{"compound": "AlInN₂", "space_group": "R3̄m", "lab value": "Al0.5In0.5N (alloy, wurtzite, P63mc): optical gap = 2.56 eV (film, sputtered on sapphire, degenerate n-type 10^20-10^21 cm-3, Burstein-Moss shifted)", "method": "RPBE", "computed smallest direct gap [eV]": 1.958}
{"compound": "SnTaVS₆", "system": "nanosheet", "method": "HSE06", "largest local spin magnetic moment μ_spin [Bohr magnetons]": 1.672}
{"compound": "Sc₅InN₆", "space_group": "P2/m", "system": "+0.8% biaxial strain in the (001) plane", "method": "PBEsol", "hole effective mass m_h* harmonically averaged over directions [m₀]": 0.427, "elastic strain energy [meV atom⁻¹]": 2.014, "average in-plane stress (tensile positive) [GPa]": 3.692}
{"compound": "LaFeO₃", "space_group": "Pm3̄m", "lab value": "LaFeO3 (Pnma): formation enthalpy = -1351 kJ/mol (compiled experimental thermochemistry)", "method": "r2SCAN", "remark": "doubtful: it includes the strain energy of another functional's geometry", "heat of formation [eV atom⁻¹]": -2.69}
{"compound": "Cu₂CdTiTe₄", "space_group": "I4̄2m", "method": "PBE", "density [g/cm³]": 5.583, "average nearest-neighbor distance [Å]": 2.649, "length of lattice vector a [Å]": 6.211, "unit-cell parameter c [Å]": 12.30, "⟨d⟩ from the Ti site to its 4 NNs [Å]": 2.650}
{"compound": "CdSn₃Zn₂O₆", "space_group": "P4mm", "method": "PBE+D3(BJ)", "remark": "doubtful: the gap is so narrow that the bands may be inverted", "hole effective mass m_h* harmonically averaged over directions [m₀]": 0.826}
{"compound": "Ga₃Al₃AsP₅", "space_group": "P1", "system": "at 0.5 GPa", "method": "LDA", "remark": "doubtful", "electron band mass [m₀]": 0.42}
{"compound": "CrPdOSe", "space_group": "Pm", "system": "+1.6% uniaxial strain along [001]", "method": "LDA", "computed bandgap energy [eV]": 0.00}
{"compound": "AlIn₃O₆", "space_group": "R3", "system": "-2.4% biaxial strain in the (11-20) plane, other dimensions held", "method": "SevenNet-l3i5 (machine-learned potential)", "elastic strain energy [meV atom⁻¹]": 16.43, "average in-plane stress (tensile positive) [GPa]": -9.677}
{"compound": "Hf₂Si₂SO₇", "space_group": "Cm", "method": "MACE-MPA-0 (machine-learned potential)", "compression modulus [GPa]": 112}
{"compound": "La₂Co₃AuSi₄", "space_group": "P4̄m2", "method": "LDA", "spin polarisation in the vicinity of the Fermi level [%]": 2.50}
{"compound": "Nb₅As₆", "space_group": "P6₃/mcm", "method": "optB88-vdW", "DOS within ~0.4 eV of E_F [states/eV per atom]": 0.615}